Q: What does MACE-MPA-0 (machine-learned potential) give for TiZrPb2O6 (space group Pmm2, #25) ((001)-plane biaxial strain: +0.75%)?
A: The volume is 14.6 Å³/atom.

Task: estimate the PBEsol result for Zn3Cu2PtHf3 (space group P-62m, #189).
Answer: volume 15.9 Å³/atom

Task: estimate the PBEsol result for Al2Co3Nb (space group P4/mmm, #123).
Answer: volume 12.0 Å³/atom

Q: What does rVV10 give for C6H16B2Cl4N2 (space group P-1, #2)?
A: The volume is 9.7 Å³/atom.

Q: What does EAM (force field) give for Ni5CoFe6 (space group P2/m, #10) (under 6 GPa)?
A: The volume is 10.9 Å³/atom.

Task: estimate the SevenNet-l3i5 (machine-learned potential) result for AlBiB2O6 (space group C2, #5) (remark: doubtful: it relaxed to a cell whose proportions differ from the given one's by over 8%).
Answer: volume 15.2 Å³/atom

Q: What does PET-OMat-S (machine-learned potential) give for MgHg2STe2 (space group I-4m2, #119) ((110)-plane biaxial strain: -0.5%)?
A: The volume is 32.5 Å³/atom.

Task: estimate the MACE-MPA-0 (machine-learned potential) result for Cs2NiTe2 (space group C2/m).
Answer: volume 38.1 Å³/atom

Q: What does MS0 give for Bi2AcLi3 (space group P-3m1, #164)?
A: The volume is 25.2 Å³/atom.

Task: estimate the PET-OMat-S (machine-learned potential) result for ordered PtGe0.5Sn0.5 (space group Pmma, #51).
Answer: volume 19.5 Å³/atom

Q: What does HSE06 give for Ag6SrSi2 (space group P4/mmm, #123)?
A: The volume is 19.3 Å³/atom.

Task: estimate the r2SCAN result for Fe3RhPt2 (space group P3m1).
Answer: volume 13.8 Å³/atom

Q: What does CHGNet 0.3.0 (machine-learned potential) give for RuTiSi (space group Pnma, #62) ((001)-plane biaxial strain: -3%)?
A: The volume is 14.4 Å³/atom.
As measured, unstrained RuTiSi (Ima2) has a volume of 14.16 Å³/atom (diffraction).

Q: What does r2SCAN give for Cu2NiCo3 (space group P4mm, #99) ((001)-plane biaxial strain: +1%)?
A: The volume is 11.1 Å³/atom.

Task: estimate the PBEsol result for cubic NbSrO3.
Answer: volume 13.0 Å³/atom
In the lab, NbSrO3 (Pnma) shows a volume of 13.07 Å³/atom (diffraction).

Task: estimate the HISS result for PbSn4SiN2 (space group P2/m, #10).
Answer: volume 19.5 Å³/atom

Q: What does HSE06 give for L21 AlCu2Ti?
A: The volume is 13.5 Å³/atom.
Experimentally, AlCu2Ti (Fm-3m) has a volume of 13.66 Å³/atom (diffraction).

Q: What does HSE06 give for Cs2NiF4 (space group I4/mmm)?
A: The volume is 19.0 Å³/atom.

Q: What does PBEsol give for ZnCd2MgTe4 (space group R3m, #160) (R3m ordered phase, 20% dissimilar pairs)?
A: The volume is 32.4 Å³/atom.

Task: estimate the r2SCAN result for Ir2AlHf (space group Fm-3m, #225).
Answer: volume 15.7 Å³/atom

Q: What does SevenNet-0 (machine-learned potential) give for TiNi2Pd (space group P4/mmm) (remark: doubtful: it relaxed to a cell whose proportions differ from the given one's by over 8%)?
A: The volume is 12.8 Å³/atom.

Task: estimate the r²SCAN+rVV10 result for PtCr2WC (space group P4/mmm, #123) ((001)-plane biaxial strain: +1%).
Answer: volume 12.8 Å³/atom

Task: estimate the PET-OMat-S (machine-learned potential) result for NbWCd2N4 (space group P-6m2, #187) (under 5 GPa).
Answer: volume 11.6 Å³/atom

Q: What does r2SCAN give for IrCr5 (space group P4/mmm, #123) ((100)-plane biaxial strain: -2%) (remark: doubtful)?
A: The volume is 12.9 Å³/atom.

Task: estimate the MACE-MPA-0 (machine-learned potential) result for NiPd2ZrSi4 (space group Pm, #6).
Answer: volume 14.8 Å³/atom

Q: What does HSE06+D3 give for TiW2S5Te (space group Cm, #8) ((001)-plane biaxial strain: -0.5%)?
A: The volume is 19.7 Å³/atom.

Task: estimate the PET-OMat-S (machine-learned potential) result for Co2IrW (space group Cmcm, #63) ((010)-plane biaxial strain: -1.6%).
Answer: volume 12.4 Å³/atom

Q: What does PBEsol+U give for ZnTe (space group P42/mnm, #136)?
A: The volume is 29.1 Å³/atom.
Experimentally, ZnTe (F-43m) has a volume of 28.22 Å³/atom (diffraction).

Task: estimate the PBEsol result for GaAg2Au2 (space group P4/mbm, #127) (-2% uniaxial deformation along [110]).
Answer: volume 17.9 Å³/atom

Task: estimate the r2SCAN result for Rb2CaBr2I2 (space group I4/mmm).
Answer: volume 42.4 Å³/atom

Task: estimate the HISS+SOC result for SrPtS2O (space group Cmcm).
Answer: volume 19.6 Å³/atom

Q: What does r2SCAN give for Ni3Al4 (space group R-3m)?
A: The volume is 14.3 Å³/atom.